Computed values

cubic BaZrO<sub>3</sub>, relaxed from orthorhombic Amm2 by HSE06@PBE -> computed energy band gap 4.97 eV; vs observed: band gap 5.0 eV (perovskite, powder, optical spectroscopy)
ZrGeSiN4 in I212121 by PBEsol (remark: doubtful) -> m<sub>e</sub>* 0.86 m_0
InAlSb2 in P3m1, on the lattice of GaAlSb2 by PBEsol -> mean NN distance 2.627 Å, mean In-site bond distance (CN = 4) 2.710 Å
SrSiS<sub>2</sub>F<sub>2</sub> in Pmn2<sub>1</sub>, #31 by LDA (remark: doubtful) -> orientationally averaged effective hole mass (harmonic average) 4.904 m_0
CaSeO<sub>4</sub> in Cmcm, #63 by PBEsol -> minimum optical phonon frequency ω<sub>min</sub> at the Γ point (imaginary modes negative) 46.38 1/cm, average ε<sub>∞</sub> 3.053, orientationally averaged refractive index in the long-wavelength limit 1.747
TeBr<sub>2</sub> in P4<sub>2</sub>/mnm, #136 by rev-vdW-DF2 -> computed direct band gap 0.642 eV
copper lead oxide CuPbO<sub>2</sub> in P4mm, #99, at 3 GPa by PET-MAD-S 1.6 (machine-learned potential) -> atomic volume 14.2 Å3/atom
Ag3Sb in Pmm2, +1% biaxial strain in the (001) plane by PET-OMAD-S (machine-learned potential) -> atomic volume 19.0 Å3/atom; vs observed: unstrained Ag3Sb (Pmm2): volume 18.69 Å³/atom (diffraction)
strontium bismuth hydride Sr<sub>2</sub>BiH in P4/mmm, #123 by HSE06 (remark: doubtful: the step to a band edge, which was taken from another method's bands, may not hold here) -> computed energy band gap 0.38 eV
WMoN3F3 in Cm, -2.4% biaxial strain in the (100) plane by PET-OMat-S (machine-learned potential) -> atomic volume 15.4 Å3/atom
3C-SiC in F-43m, -3% biaxial strain in the (001) plane by PBE -> minimum optical phonon frequency ω<sub>min</sub> at the Γ point (imaginary modes negative) 805.2 1/cm
Al2PBi in R-3m by LDA -> DOS(E<sub>F</sub>) 0.395 states/eV per atom, mean Fermi velocity ⟨v<sub>F</sub>⟩ 9.908 10⁵ m/s
nickel oxide NiO in P4<sub>2</sub>/mmc, #131, -1% strain applied along the [100] axis by LDA -> atomic volume 9.2 Å3/atom; vs observed: unstrained NiO (Fm-3m): volume 9.12 Å³/atom (diffraction)
WCrS<sub>2</sub>Se<sub>2</sub> in P3m1, #156, [11-20], [0001] shear strain component = +3.38% by HSE03 -> computed direct band gap 0.759 eV
ZrHf3Si2Ge2 in Pmm2, at 12 GPa by PBE -> volumetric mass density 10.22 g/cm3, mean NN distance 2.694 Å, mean Hf-site bond distance (CN = 12) 2.896 Å
La2TiMoN4 in P-6m2 by PBE -> density of states within about 0.2 eV of the Fermi energy 0.262 states/eV per atom